{"compound": "C22H15Cl2O6P", "space_group": "P1", "method": "r2SCAN+rVV10", "volume [Å³/atom]": 11.1, "measured": "volume 11.67 Å³/atom (293 K, diffraction)"}
{"compound": "rhombohedral NaLiHg2F6", "space_group": "R-3", "method": "r²SCAN", "volume [Å³/atom]": 12.7}